Crystal; Space group; System; Theory; Remark; Result; expt.
In2NiY; No. 63; -; r²SCAN; -; magnetic moment 0.00 μB/atom; -
CaNiGe; Pnma; -; r²SCAN; -; "ρ 5.32 g/cm3; decomposition energy (negative if stable) 45 meV/atom; cohesive energy 4.08 eV per atom; Fermi-level density of states 0.66 per eV per atom"; -
InScCu2O4; No. 10; -; HSE; -; computed energy gap 2.72 eV; -
Pt2TeSeS2; Pmc21; -; r²SCAN+D4; -; "ρ 8.43 g/cm3; decomposition energy (negative if stable) 45 meV/atom"; -
Si grown at 600 °C and doped with Ga to 10^17.15 cm⁻³; -; -; HSE (25% exact exchange in Si, 33% in Ge) defect energies with mass action; an upper limit; log10 of the compensating charge concentration in cm⁻³ 12; -
Pt2Ra2H; No. 187; -; r²SCAN; -; volume 28.8 Å³ per atom; -
MoSe2 with 40% WSe2, doped with 10^20.5 cm⁻³ Nb, grown at 1100 °C with anion share 0.65; -; -; HSE06 with charged-cell correction; -; acceptor binding energy 0.146 eV; -
Pd2AcSi2; No. 139; (001)-oriented surface; r²SCAN; -; surface energy per unit area 1.35 J/m^2; -
CsCl-type RhYb; -; -; r²SCAN+rVV10; -; computed energy gap 0.00 eV; -
Cl|Si2Ge1|CN at +0.5% strain with 8×10¹² holes per cm²; -; -; our DFT code (LDA, rigid bands); -; Stark-effect gap shift ΔEg -85 meV; -
GdSBr; No. 166; -; r²SCAN+rVV10; -; computed smallest direct gap 2.91 eV; -
NpSbTe; P4/nmm; -; r²SCAN; -; formation energy from the elements -1.16 eV per atom; -
post-titanite CaGe2O5; -; -; r²SCAN; -; volume 10.8 Å³ per atom; CaGe2O5 (P1): volume 11.28 Å³/atom (diffraction)
Cu4La3Ge4; No. 71; (107)-oriented surface; the study of a molecule's splitting in DFT (r²SCAN, on a path from the gas that only a learned potential relaxed); on (107); dissociative adsorption barrier of gas-phase H2 (r2SCAN) 0.00 eV; -
SnGaIr; No. 64; -; r²SCAN; -; "ρ 11.35 g/cm3; cohesive energy 4.64 eV per atom; Fermi-level density of states 0.441 per eV per atom"; -
TiScNaO4; No. 62; -; r²SCAN; -; "ρ 3.84 g/cm3; decomposition energy (negative if stable) 25 meV/atom; cohesive energy 6.25 eV per atom"; -
PtSi51; P1; (-111) surface; r²SCAN; -; surface energy per unit area 1.60 J/m^2; -
Hf2FeTe2; No. 160; -; r²SCAN+rVV10; -; formation energy from the elements -0.23 eV per atom; -
TaC on 1.2 nm HfO2 and 0.4 nm SiO2, cap plane with 1 Ta, oxygen plane with 3 C; -; -; PBEsol interface lineup with HSE06 oxide band edges; -; effective work function 4.43 eV; -
Ir on 3-plane ZnS on GaP(110); -; -; our DFT code (PBE); -; "electron Schottky barrier 1.40 eV; work of separation 1.00 J/m^2; interface slope parameter S 0.20"; -
Li2Zn3S4; P-4m2; P on S's site; r²SCAN, against HSE06's band edges; -; "dopant acceptor level above the valence band maximum 1.01 eV; energy separation between the deepest defect level and the nearest band edge 1.01 eV"; -
Ge2 film with CH3 top and H bottom termination at +1.5% strain and 8×10¹² holes/cm²; -; -; r²SCAN; -; "Stark-effect gap shift ΔEg 1 meV; gate voltage -0.0452 V; CET 1.73 nm"; -
BaPtP; P213; -; r²SCAN; -; volume 23.6 Å³ per atom; -
Hg2Pt; No. 123; -; GGA-PBE; -; magnetic moment 0.00 μB/atom; -
KH4F5; No. 88; (110)-oriented surface; r²SCAN+rVV10; -; surface energy per unit area 0.23 J/m^2; -
PbFCl-type barium fluoroiodide; -; -; rev-vdW-DF2; -; formation energy from the elements -3.02 eV per atom; -
3C-AlGaN2 (thickness 5 µm, doping 1.8e16 cm⁻³); -; -; Quantum ESPRESSO (PBE); -; "breakdown voltage (BV) 849 V; critical electric field 2.63 MV/cm; base-10 logarithm of the tunnel current density at breakdown -5.58 A/cm²; minimum hole energy for impact ionisation 3.75 eV"; -
C14 Laves phase Re2Y; -; -; GGA-PBE; -; magnetic moment 0.00 μB/atom; -
Ga4SrO7; No. 15; neutral vacancy on the O sublattice (V_O); r²SCAN; -; change in net spin moment caused by a single vacancy 0.00 μ_B; -
YF3 (yttrium trifluoride); No. 165; -; r²SCAN; -; formation energy from the elements -4.46 eV per atom; YF3 (Pnma): formation enthalpy -1718.8 kJ/mol (298 K)
Pt2KGe2; No. 139; (001)-oriented surface, alt. termination; GGA-PBE; -; surface energy per unit area 0.40 J/m^2; -
ordered BeTe0.5Se0.5; No. 160; -; vdW-DF-cx; -; magnetic moment 0.00 μB/atom; -